DFT results

## ordered MgS0.5Se0.5 (R-3m, No. 166), biaxial ε∥ = +2.4%, (11-20) plane
GGA-PBEsol results
theoretical energy band gap: 1.7 eV

## Ba2ZrPbO6 (P4/mmm, No. 123)
MACE-MPA-0 (machine-learned potential) results
wavenumber of the lowest-lying optical phonon at the Brillouin zone centre (negative if imaginary): 62.79 cm⁻¹

## PtPd2NiSi4 (Pm, No. 6)
r²SCAN results
remark: doubtful: it includes the strain energy of another functional's geometry
ΔHf: -0.5 eV atom⁻¹

## cubic diamond (C), biaxial ε∥ = -1.5%, (001) plane
PBEsol+D3 results
theoretical energy band gap: 3.9 eV
experiment: unstrained C (diamond, Fd-3m): band gap 5.6 eV

## rock-salt LiF, +0.8% uniaxial deformation along [001]
GGA-PBEsol results
εs: 9
experiment: unstrained LiF (Fm-3m): static permittivity 9 (298 K, dc)

## AlB4P5 (Fmm2)
PBE+D3(BJ) results
remark: doubtful: the gap is so narrow that the bands may be inverted
orientationally averaged effective hole mass (harmonic average): 0.577 m_e

## SrNiO2 (Pnma, No. 62), keeping the SrZnO2 lattice
GGA-PBEsol results
mean NN distance: 2.134 angstrom
Ni-site bond length averaged over the 4 nearest neighbours: 2.060 angstrom

## thortveitite-type Mg2As2O7 (C2/m, No. 12), biaxial ε∥ = +1.5%, (010) plane
GGA-PBE results
wavenumber of the lowest-lying optical phonon at the Brillouin zone centre (negative if imaginary): -98.15 cm⁻¹

## Sr2CuO3 (Immm, No. 71), +0.75% uniaxial deformation along [010]
GGA-PBEsol results
V/N: 14 Å3/atom
experiment: unstrained Sr2CuO3 (Immm): volume 14.54 Å³/atom (diffraction)

## K2CuBiBr6 (Fm-3m, No. 225)
GGA-PBE results
cell parameter a: 11.05 angstrom
density ρ: 4.081 g/cm^3
mean NN distance: 2.924 angstrom
shortest center-to-vertex distance in the Cu coordination polyhedron: 2.648 angstrom
longest center-to-vertex distance in the Cu coordination polyhedron: 2.648 angstrom

## In3PAs2 (I-4m2, No. 119)
DFT-LDA results
V/N: 26 Å3/atom

## 4H-SiC (P63mc), +3.6% biaxial strain in the (0001) plane, other dimensions held
PET-OMAD-S (machine-learned potential) results
strain energy per atom: 45.30 meV per atom
average in-plane stress (σxx + σyy)/2 (tensile > 0): 17.98 GPa